Calculated properties

With r2SCAN, we obtain for chalcopyrite CdSiAs<sub>2</sub> (space group I-42d) a r2SCAN electron-phonon coupling constant λ at a doping of 0.1 holes per atom of 0.55, a logarithmic average frequency of the Eliashberg function α²F(ω) from r2SCAN with 0.1 doped holes per atom of 11.7 meV, a r2SCAN superconducting transition temperature from anisotropic theory with 0.1 holes per atom of 2.3 K and a r2SCAN superconducting transition temperature at a doping of 0.1 holes per atom of 2.0 K.
With r2SCAN, we obtain for Nd<sub>2</sub>Cu<sub>2</sub>Cd (space group Cmmm) (remark: 4f moments left out) a net magnetic moment μ of 0.00 μ_B/atom.
Calculations on Nb<sub>5</sub>W<sub>3</sub> (space group Im-3m) with r2SCAN yield a bulk elastic modulus of 222 GPa.
Experimentally, Li2BaMg2Si2 (R-3m) has a volume of 22.52 Å³/atom (293 K, diffraction). With rev-vdW-DF2, we obtain for Li<sub>2</sub>BaMg<sub>2</sub>Si<sub>2</sub> (space group R-3m) a V/N of 22.2 A^3/atom.
With HSE06, we obtain for LaGaTe2 (space group Cmcm) a calculated E<sub>gap</sub> of 0.00 eV.
In the lab, Zr (P63/mmc) shows a work function of 4.05 eV (thermionic). With r2SCAN, we obtain for the (10-12) surface of α-Zr (space group P63/mmc) a work function of 3.42 eV.
With HSE06, we obtain for HgTeO4 (space group P2/c) a formation energy of -0.70 eV per atom.
Calculations on Ni<sub>34</sub>Zr<sub>3</sub>O<sub>40</sub> (space group I4/mmm) with r2SCAN+U yield a bulk elastic modulus of 182 GPa.
Calculations on VPd<sub>12</sub> (space group Im-3) with r2SCAN yield a formation energy of -0.04 eV per atom.
Calculations on dolomite-type MgSn(BO<sub>3</sub>)<sub>2</sub> with DD-r2SCANH with spin-orbit coupling yield a difference between the lowest direct and fundamental band gaps (E<sub>dir</sub> − E<sub>g</sub>) in DD-r2SCANH of 0.09 eV.
Calculations on Ruddlesden–Popper Ba<sub>3</sub>Zr<sub>2</sub>O<sub>7</sub> (temperature: 300) with HSE06 yield a maximum directional lattice thermal conductivity κ<sub>lat</sub> at T = 300 K (BTE with HSE06 force constants) of 3.53 W/(m·K), an average isotopically pure lattice thermal conductivity at 300 K (BTE, HSE06) of 2.98 W/(m·K), a four-phonon scattering fraction for heat-carrying phonons at 300 K (BTE, HSE06) of 21.4 %, a κ-weighted median phonon MFP (HSE06, BTE, 300 K) of 3.3 nm, a HSE06 lattice thermal conductivity in the a direction at 300 K from the phonon BTE of 3.53 W/(m·K) and a κ<sub>L</sub> along b at 300 K (BTE, HSE06) of 3.53 W/(m·K).
Calculations on In<sub>2</sub>AlP<sub>3</sub> (space group I-4m2) with r2SCANh (remark: without LO-TO splitting) yield a maximum zone-center phonon frequency (no LO-TO splitting) of 418 1/cm.